Compound, Symmetry, Case, Theory, Remark, Result, experiment
NaGeI3, P21/m, "sheet, 1 layer", optB86b-vdW, -, ionization energy 6.1 eV, -
cubic CaZnMn4Se8, F-43m, -, PW91, not the ground state; doubtful: it includes the strain energy of another functional's geometry, formation energy -0.6 eV per atom, -
Pb5Sb, R32, "(10-10) surface, 5.2 Å film", DFT (LDA), doubtful: it includes the strain energy of another functional's geometry, surface energy 0.5 J/m², -
orthorhombic CdMgZn2O4, Amm2, -, DFT-PBE, -, volume 14 Å³ per atom, -
2H-SnS2, -, "2D slab, 3 layers", r2SCAN+D3(BJ), -, hole mass (harmonic mean over directions) 0.660 m_e, -
orthorhombic TiO2, Pnma, "(001)-oriented surface, 13.5 Å film", DFT-PBE, -, ionization energy 6.6 eV, "TiO2 (P42/mnm): ionisation energy = 7.36 eV (single crystal, (001) face, photoelectron spectroscopy)"
tetragonal KBi2, I41/amd, under +3.6% of biaxial strain in the (001) plane, DFT-PBEsol, -, lattice constant a 6.922 Å; lattice constant c 9.088 Å, -
monoclinic HfO2, P21/c, "(010)-oriented surface, 5.2 Å film", DFT-PBE, doubtful: it includes the strain energy of another functional's geometry, surface energy 2.6 J/m², -
tetragonal HfZrTiGeO8, I-4, -, DFT-PBE, -, hole mass (harmonic mean over directions) 2.163 m_e, -
GeSe, -, 2D slab, DFT (LDA), -, ionization energy 4.8 eV, -
orpiment (As2S3), P21/c, -, rev-vdW-DF2, -, volume 23 Å³ per atom, volume = 23.38 Å³/atom (diffraction)
monoclinic SrZrNb2O8, C2, -, MACE-MPA-0 (machine-learned potential), -, bulk modulus 121 GPa, -
monoclinic In2O3, C2/m, "(100)-oriented surface, 19.3 Å film", r2SCAN+D3(BJ), -, electron affinity 5.4 eV, In2O3 (Ia-3): electron affinity = 4.5 eV
monoclinic Zr2CN, Pm, "Cl at the C position (Cl_C) (site 2 of 4), 25% Cl", DFT-r2SCAN, -, lattice constant a 5.665 Å; lattice constant b 3.272 Å; lattice constant c 11.44 Å; mean distance from the doped site to its 6 nearest neighbours 2.602 Å; change in volume per atom 5.362 %, -
rhombohedral Ag2TaNbO6, R-3, "(11-20)-oriented surface, 10.9 Å film", MACE-MPA-0 (machine-learned potential), -, surface energy 0.5 J/m², -
trigonal YScInN3, P3m1, -, DFT-r2SCAN, -, lowest optical phonon at the zone centre (negative if imaginary) 106.4 cm⁻¹, -
rock-salt InTe, -, "neutral interstitial N atom (N_i), 32-atom cell", DFT-PBEsol, -, largest shift of a host atom 0.856 Å, -
B2 RuAl, Pm-3m, "(110)-oriented surface, 8.4 Å film", DFT-PBE, -, work function 4.7 eV, -
δ′-LiAl3, Pm-3m, "(111) surface, 20.9 Å film", PBE+D3(BJ), -, density of states within about 0.2 eV of the Fermi level 0.393 states/eV per atom, -
orthorhombic Ba2LaCu3O7, Pmmm, -, DFT-PBEsol, doubtful, density of states within about 0.4 eV of the Fermi level 0.338 states/eV per atom, -
ε-FeSi, P213, "(001)-oriented surface, 6.6 Å film", DFT-PBEsol, -, magnetic moment 0.3 μB per atom, -
hexagonal NbCrGe, P-62m, "(10-10)-oriented surface, 11.6 Å film", DFT-PBEsol, doubtful, density of states within about 0.2 eV of the Fermi level 0.826 states/eV per atom, -
Ti8C5, R-3m, "O substituting for C (site 2 of 3), 1 in 10", vdW-DF2, -, density of states within about 0.4 eV of the Fermi level 0.501 states/eV per atom, -
rhombohedral TiTe2, R3m, -, rev-vdW-DF2, -, lattice constant a 3.741 Å; lattice constant c 20.07 Å; density 6.206 g/cm³; mean distance to the nearest neighbour 2.787 Å; mean spacing of the layers 6.689 Å, TiTe2 (P-3m1): density = 6.24 g/cm³
tetragonal MgZn4S5, I-4, "(100)-oriented surface, 8.6 Å film", DFT-PBEsol, -, ionization energy 6.0 eV, -
AlN, -, "thin film exposing the (110) face, about 11 Å thick, with Sc for the outermost Al", DFT-HSE06, -, computed smallest direct gap 2.535 eV, -
monoclinic TaW6, C2/m, "(001)-oriented surface, 14.0 Å film", DFT-PBEsol, -, surface energy 4.1 J/m², -
monoclinic In5GaSe5S, Cm, "2D slab, 1 layer", PBE+D3(BJ), -, mean distance to the nearest neighbour 2.580 Å; height between the outermost atoms 5.492 Å; lattice constant a 3.949 Å; lattice constant b 20.50 Å, -
orthorhombic VWN2, Pmm2, "Nb at the vanadium position (Nb_V), 1 in 8", DFT-r2SCAN, -, substitution energy 0.3 eV, -
monoclinic RuRh, C2/m, -, SevenNet-0 (machine-learned potential), -, volume 14 Å³ per atom, -
AlBN2, Pmc21, "(010) surface, 15.1 Å film", DFT-r2SCAN, -, surface energy 3.0 J/m², -
rhombohedral Ba2N, R-3m, -, DFT-PBEsol, -, density of states within about 0.4 eV of the Fermi level 0.554 states/eV per atom, -